First-principles data

[HSE03] LiCd₂GaS₄ (I4̄2m, tetragonal), +1.5% biaxial strain in the (001) plane: cell volume per atom = 23.1 Å³ per atom
[r²SCAN] NaGaAs (C2/m, monoclinic), at 6 GPa: cell volume per atom = 20.4 Å³ per atom
[HSE06] TlSe-type InGaTe2 (I4/mcm): cell volume per atom = 30.7 Å³ per atom
[PET-OMat-S (machine-learned potential)] MoZr₂N (C2/m, monoclinic): cell volume per atom = 16.7 Å³ per atom
[PET-OMat-S (machine-learned potential)] Heusler FeCo₂Sn (Fm3̄m, cubic): cell volume per atom = 13.4 Å³ per atom
[Stillinger-Weber (force field)] Cd3Hg3Se2Te2S2 (Cm): cell volume per atom = 28.6 Å³ per atom
[HISS] SrPb5Si2Cl4 (C2/m): cell volume per atom = 31.4 Å³ per atom
[r²SCAN] Ca3S2Se (P-3m1), -3.6% biaxial strain in the (10-10) plane: cell volume per atom = 23.0 Å³ per atom
[r²SCAN] CsBiS₂ (R3m, rhombohedral): cell volume per atom = 30.8 Å³ per atom
[r²SCAN+SOC] MgCd₂SbClI₂ (Pm, monoclinic): cell volume per atom = 38.0 Å³ per atom
[r²SCAN] Mg₄Pt₃AuGa₂ (C2, monoclinic), +1% biaxial strain in the (001) plane: cell volume per atom = 17.9 Å³ per atom
[MACE-MPA-0 (machine-learned potential)] Mo₂IrRh (P4/mmm, tetragonal), +2.4% biaxial strain in the (001) plane: cell volume per atom = 15.3 Å³ per atom
[PBEsol] wurtzite CdS (P63mc), +1.5% biaxial strain in the (11-20) plane: cell volume per atom = 25.2 Å³ per atom [measured: unstrained CdS (P63mc): volume = 25.12 Å³/atom (diffraction)]
[BEEF-vdW] ZnAl₂SnN₄ (I4̄2m, tetragonal): cell volume per atom = 12.3 Å³ per atom
[rSCAN] TaTiRu₃Co₃ (P4mm, tetragonal): cell volume per atom = 12.9 Å³ per atom
[PBEsol] NaGaH₄ (F4̄3m, cubic): cell volume per atom = 12.8 Å³ per atom [measured: NaGaH4 (Cmcm): volume = 13.32 Å³/atom (diffraction)]